Computed values

We ran DFT (LDA) on hexagonal Laves phase ZrAl$_{2}$ and found that its unit-cell edge length a is 5.214 Å and its c lattice constant is 8.620 Å. In the lab, ZrAl2 (P63/mmc) shows a = 5.282, c = 8.748 Å (Zn2Mg type). When chromium silicide (Cr$_{5}$Si$_{3}$) in I4/mcm is calculated with DFT-r2SCAN, the unit-cell edge length a is 9.172 Å and the c lattice constant is 4.637 Å. Experiment gives Cr5Si3 (I4/mcm) a = 9.17, c = 4.636 Å (diffraction). We ran r²SCANh on scheelite-type NaIO$_{4}$ and found that its unit-cell edge length a is 5.306 Å and its c lattice constant is 11.785 Å. Experimentally, it has a = 5.32, c = 11.93 Å (scheelite type). We ran revPBE on orthorhombic LaInO$_{3}$ and found that its unit-cell edge length a is 6.038 Å, its b is 8.420 Å and its c lattice constant is 5.803 Å. Experiment gives it a = 5.938, b = 8.214, c = 5.723 Å (295 K, X-ray diffraction, on the paper's own axes). When the Gd-Pd compound GdPd in Cmcm is calculated with B3LYP, the unit-cell edge length a is 3.804 Å, the b is 10.759 Å and the c lattice constant is 4.687 Å. In experiments on GdPd (Cmcm), a = 3.736, b = 10.55, c = 4.548 Å (diffraction, on the paper's own axes). We ran AM05 on Mg3Al2Si3O12 in Ia-3d and found that its unit-cell edge length a is 11.492 Å. As measured, it has a = 11.459 Å (pyrope, synthetic end member). We ran DFT (LDA) on indium fluoride (InF$_{3}$) in R-3c and found that its unit-cell edge length a is 5.084 Å and its c lattice constant is 14.561 Å. As measured, InF3 (R-3c) has a = 5.41, c = 14.377 Å (diffraction). We ran optB86b-vdW on thallium tantalum sulfide (Tl$_{3}$TaS$_{4}$) in I-43m and found that its unit-cell edge length a is 7.672 Å. Experimentally, it has a = 7.67 Å (diffraction). When hexagonal PtPb is calculated with vdW-DF3-opt2, the unit-cell edge length a is 4.342 Å and the c lattice constant is 5.527 Å. Experiment gives it a = 4.26, c = 5.47 Å (B8_1). When C15 YFe$_{2}$ in Fd-3m is calculated with PBE0, the unit-cell edge length a is 7.527 Å. Experiment gives it a = 7.355 Å (MgCu2 type). When orthorhombic PdSe$_{2}$ is calculated with r²SCAN+D4, the unit-cell edge length a is 5.762 Å, the b is 5.896 Å and the c lattice constant is 7.890 Å. In the lab, PdSe2 (Pbca) shows a = 5.77, b = 5.91, c = 7.73 Å (orthorhombic puckered pentagonal layered, single crystal, 300 K, Pbca setting, single-crystal X-ray diffraction, on the paper's own axes). When La3CuO2S3 in Pnma is calculated with RPBE, the unit-cell edge length a is 14.247 Å, the b is 3.984 Å and the c lattice constant is 12.732 Å. When it is measured, a = 14.032, b = 3.934, c = 12.521 Å (diffraction, on the paper's own axes). When fluorite EuF$_{2}$ is calculated with rVV10, the unit-cell edge length a is 5.833 Å. In the lab, it shows a = 5.796 Å (fluorite type). We ran DFT (LDA) on paraelectric SbSI and found that its unit-cell edge length a is 8.294 Å, its b is 4.014 Å and its c lattice constant is 9.937 Å. Measurements on it find a = 8.52, b = 4.1, c = 10.13 Å (diffraction, on the paper's own axes). When KTA (KTiO(AsO$_{4}$)) is calculated with HSEsol, the unit-cell edge length a is 13.041 Å, the b is 6.532 Å and the c lattice constant is 10.691 Å. In the lab, KTiO(AsO4) (Pna21) shows a = 13.103, b = 6.558, c = 10.746 Å (293 K, diffraction, on the paper's own axes). When LiF in Fm-3m is calculated with PBE+D3, the unit-cell edge length a is 4.000 Å. In the lab, LiF (Fm-3m) shows a = 4.018 Å. We ran DFT-r2SCAN on zinc bromide (ZnBr$_{2}$) in I4$_{1}$/acd and found that its unit-cell edge length a is 11.790 Å and its c lattice constant is 21.578 Å. Measurements on it find a = 11.434, c = 21.8 Å. When BeBr2 in Ibam is calculated with DFT-r2SCAN, the unit-cell edge length a is 5.767 Å, the b is 10.742 Å and the c lattice constant is 5.565 Å. Measurements on it find a = 5.569, b = 10.405, c = 5.543 Å (diffraction, on the paper's own axes). When rhombohedral Cs$_{4}$PbBr$_{6}$ is calculated with r²SCAN+D3, the unit-cell edge length a is 13.683 Å and the c lattice constant is 17.308 Å. As measured, it has a = 13.719, c = 17.308 Å (trigonal zero-dimensional halide, powder, 298 K, hexagonal setting, synchrotron XRD). When Fe2TiO4 in Imma is calculated with HSEsol, the unit-cell edge length a is 5.805 Å, the b is 5.904 Å and the c lattice constant is 8.788 Å. When LaTe3 in Cmcm is calculated with vdW-DF2, the unit-cell edge length a is 4.597 Å, the b is 27.836 Å and the c lattice constant is 4.597 Å. As measured, it has a = 4.392, b = 26.245, c = 4.417 Å (powder XRD, on the paper's own axes). When the Ti-Ga compound Ti$_{2}$Ga in P6$_{3}$/mmc is calculated with revTPSS, the unit-cell edge length a is 4.483 Å and the c lattice constant is 5.408 Å. In experiments on Ti2Ga (P63/mmc), a = 4.51, c = 5.5 Å (B8_2). When perite (PbBiO$_{2}$Cl) is calculated with r²SCAN+D3, the unit-cell edge length a is 5.624 Å, the b is 12.343 Å and the c lattice constant is 5.572 Å. Experiment gives it a = 5.627, b = 12.425, c = 5.575 Å (diffraction, on the paper's own axes). We ran r²SCAN+D4 on As1 Sb1 in R3m and found that its unit-cell edge length a is 4.053 Å and its c lattice constant is 10.937 Å. In the lab, As1 Sb1 (R3m) shows a = 4.066, c = 10.889 Å (single crystal, 295 K, single-crystal X-ray diffraction). When Tm2ZnS4 in Pnma is calculated with rev-vdW-DF2, the unit-cell edge length a is 13.280 Å, the b is 7.732 Å and the c lattice constant is 6.262 Å. As measured, it has a = 13.308, b = 7.769, c = 6.285 Å (diffraction, on the paper's own axes). When wulfenite (PbMoO$_{4}$) in I4$_{1}$/a is calculated with PBE0, the unit-cell edge length a is 5.466 Å and the c lattice constant is 12.157 Å. Measurements on PbMoO4 (I41/a) find a = 5.435, c = 12.11 Å (wulfenite). When CrB-type ZrPd is calculated with r²SCAN+D3, the unit-cell edge length a is 3.338 Å, the b is 10.359 Å and the c lattice constant is 4.329 Å. We ran BEEF-vdW on O6 Sb2 Zn1 in P4$_{2}$/mnm and found that its unit-cell edge length a is 4.768 Å and its c lattice constant is 9.455 Å. Experimentally, it has a = 4.66, c = 9.24 Å (tetragonal). When TiNiSb in F-43m is calculated with DFT-PBE, the unit-cell edge length a is 5.953 Å. As measured, TiNiSb (F-43m) has a = 5.878 Å (diffraction). We ran DFT-r2SCAN on cesium yttrium cadmium selenide (CsYCdSe$_{3}$) in Cmcm and found that its unit-cell edge length a is 4.277 Å, its b is 16.127 Å and its c lattice constant is 11.170 Å. Measurements on CsYCdSe3 (Cmcm) find a = 4.239, b = 15.819, c = 11.064 Å (153 K, diffraction, on the paper's own axes). When Mg3Cd in P63/mmc is calculated with r²SCAN+rVV10, the unit-cell edge length a is 6.274 Å and the c lattice constant is 4.964 Å. In experiments on it, a = 6.31 Å (hP8). We ran DFT-HSE06 on palladosilicide (Pd$_{2}$Si) and found that its unit-cell edge length a is 6.446 Å and its c lattice constant is 3.500 Å. Measurements on it find a = 6.528, c = 3.437 Å (Fe2P type).